Calculated properties

Q: What does DFT (r2SCAN) give for tetragonal YSc₂N₃ (yttrium scandium nitride) (space group I4/mmm)?
A: The unit-cell parameter a is 3.302 Å and the lattice parameter c is 13.91 Å.

Q: What does DFT-PBE give for half-Heusler LiInSn?
A: The unit-cell parameter a is 6.778 Å.
Experiment gives it a = 6.676 Å (powder, diffraction).

Task: estimate the DFT (r2SCAN) result for a 2D sheet of indium monosulfide (InS).
Answer: unit-cell parameter a 3.880 Å and z_max − z_min of the atomic positions 5.140 Å

Q: What does DFT-PBEsol give for a sheet of SbTaSe4?
A: The unit-cell parameter a is 3.518 Å, the unit-cell edge length b is 6.614 Å, the average nearest-neighbor distance ⟨dNN⟩ is 2.611 Å, the z_max − z_min of the atomic positions is 3.383 Å and the mean Sb–neighbor distance (6 nearest neighbors) is 2.837 Å.

Q: What does DFT-PBEsol give for trigonal WMoC (tungsten molybdenum carbide) (space group P3m1)?
A: The unit-cell parameter a is 3.030 Å, the lattice parameter c is 4.635 Å, the density is 13.15 g/cm3, the average nearest-neighbor distance ⟨dNN⟩ is 2.106 Å and the shortest interatomic distance is 2.106 Å.

Q: What does DFT-PBEsol give for CoPdGe (space group P4/nmm)?
A: The unit-cell parameter a is 3.571 Å, the lattice parameter c is 6.252 Å, the density is 9.914 g/cm3, the average nearest-neighbor distance ⟨dNN⟩ is 2.380 Å and the shortest interatomic distance is 2.339 Å.

Q: What does DFT-PBE give for an Al substitutional on Zn (AlZn) (4-fold site) in hexagonal Zn₂Mn₃O₈ (zinc manganese oxide) (space group P6₃mc) (site fraction 1/4)?
A: The unit-cell parameter a is 5.759 Å, the lattice parameter c is 9.342 Å, the mean distance between the dopant and its 4 nearest neighbours is 1.817 Å and the per-atom volume change ΔV/V0 is -2.098 %.

Q: What does DFT-PBE give for monoclinic ordered Cd₀.₅Zn₀.₅Se₀.₅Te₀.₅ (space group Cm) (with +2.25% equibiaxial strain parallel to (112̄0) in the ordered crystal's frame)?
A: The unit-cell parameter a is 7.724 Å, the unit-cell edge length b is 4.303 Å and the lattice parameter c is 7.311 Å.

Q: What does PBE+D3(BJ) give for trigonal ordered In₀.₂₅Ga₀.₇₅Se (space group P3m1)?
A: The unit-cell parameter a is 3.836 Å and the lattice parameter c is 32.16 Å.

Q: What does DFT (r2SCAN) give for an Y substitutional on Hf (YHf) in tetragonal ordered Hf₀.₅Zr₀.₅O₂ (space group P4̄m2) (doped with 25% yttrium)?
A: The unit-cell parameter a is 3.635 Å, the lattice parameter c is 5.203 Å, the mean distance between the dopant and its 4 nearest neighbours is 2.292 Å and the per-atom volume change ΔV/V0 is 2.342 %.

Task: estimate the rev-vdW-DF2 result for molybdenum(VI) oxide-II.
Answer: unit-cell parameter a 3.902 Å, unit-cell edge length b 3.703 Å, lattice parameter c 7.263 Å and conventional unit cell angle β 103.4 deg
In experiments on it, a = 3.954, b = 3.687, c = 7.095 Å (on the paper's own axes).

Task: estimate the DFT (LDA) result for an O substitutional on N (ON) (site 1 of 4) in monoclinic ordered MgGe₀.₅Si₀.₅N₂ (space group Pc) (site fraction 1/16).
Answer: unit-cell parameter a 5.046 Å, unit-cell edge length b 5.434 Å, lattice parameter c 8.228 Å, mean distance between the dopant and its 4 nearest neighbours 2.025 Å and per-atom volume change ΔV/V0 1.166 %

Task: estimate the DFT (r2SCAN) result for a C substitutional on N (CN) (next to 1 Nb and 5 Ti) in orthorhombic Ti₃NbN₄ (titanium niobium nitride) (space group Cmmm) (doped with 6.25% carbon).
Answer: unit-cell parameter a 6.086 Å, unit-cell edge length b 8.581 Å, lattice parameter c 3.028 Å, mean distance between the dopant and its 6 nearest neighbours 2.119 Å and per-atom volume change ΔV/V0 0.385 %

Task: estimate the DFT-PBEsol result for theta-TaN (space group P-6m2).
Answer: unit-cell parameter a 2.923 Å and lattice parameter c 2.871 Å
Measurements on it find a = 2.936, c = 2.886 Å (WC type).

Task: estimate the PBE+D3(BJ) result for a Zn substitutional on Ga (ZnGa) (site 3 of 4) in trigonal ordered GaSe₀.₇₅S₀.₂₅ (space group P3m1) (site fraction 1/16).
Answer: unit-cell parameter a 3.757 Å, lattice parameter c 15.37 Å, mean distance between the dopant and its 4 nearest neighbours 2.431 Å and per-atom volume change ΔV/V0 -1.454 %

Q: What does r²SCAN+D3(BJ) give for a P substitutional on Se (PSe) in sudovikovite (platinum diselenide) (doped with 16.7% phosphorus)?
A: The unit-cell parameter a is 3.730 Å, the lattice parameter c is 4.887 Å, the mean distance between the dopant and its 3 nearest neighbours is 2.378 Å and the per-atom volume change ΔV/V0 is -6.238 %.

Task: estimate the DFT-PBEsol result for rutile manganese(II) fluoride (space group P4₂/mnm).
Answer: unit-cell parameter a 4.853 Å and lattice parameter c 3.275 Å
In the lab, it shows a = 4.875, c = 3.291 Å (rutile).

Q: What does DFT (r2SCAN) give for a N substitutional on O (NO) (next to 2 Ge and 1 Ti) in orthorhombic TiGeO₄ (space group Cmmm) (doped with 25% nitrogen)?
A: The unit-cell parameter a is 6.426 Å, the unit-cell edge length b is 6.589 Å, the lattice parameter c is 2.932 Å, the mean distance between the dopant and its 3 nearest neighbours is 1.985 Å and the per-atom volume change ΔV/V0 is 4.224 %.

Task: estimate the DFT-PBEsol result for an In substitutional on Ga (InGa) in wurtzite gallium phosphide (space group P6₃mc) (site fraction 1/18).
Answer: unit-cell parameter a 3.848 Å, lattice parameter c 6.343 Å, mean distance between the dopant and its 4 nearest neighbours 2.497 Å and per-atom volume change ΔV/V0 1.360 %

Q: What does DFT-PBE give for trigonal Al₂BAs₃ (space group P3m1)?
A: The unit-cell parameter a is 3.843 Å and the lattice parameter c is 9.574 Å.

Q: What does DFT-PBE give for alpha-Zr (space group P63/mmc)?
A: The unit-cell parameter a is 3.231 Å, the lattice parameter c is 5.179 Å, the density is 6.471 g/cm3, the average nearest-neighbor distance ⟨dNN⟩ is 3.191 Å and the shortest interatomic distance is 3.191 Å.
Experimentally, it has a = 3.232, c = 5.148 Å (α) and a density of 6570 kg/m³, or 6.57 g/cm³ (300 K).

Q: What does DFT (LDA) give for monoclinic Li₃Zn₂SbO₆ (space group C2/m)?
A: The unit-cell parameter a is 5.189 Å, the unit-cell edge length b is 8.947 Å, the lattice parameter c is 5.091 Å, the density is 5.529 g/cm3, the average nearest-neighbor distance ⟨dNN⟩ is 2.037 Å and the conventional unit cell angle β is 110.2 deg.

Q: What does DFT-PBE give for Cd3SSeTe (space group P3m1)?
A: The unit-cell parameter a is 4.417 Å, the lattice parameter c is 10.85 Å, the density is 5.216 g/cm3, the average nearest-neighbor distance ⟨dNN⟩ is 2.659 Å and the shortest interatomic distance is 2.560 Å.

Task: estimate the rev-vdW-DF2 result for trigonal TaPtSe₄ (tantalum platinum selenide) (space group P3̄m1).
Answer: unit-cell parameter a 3.616 Å and lattice parameter c 11.76 Å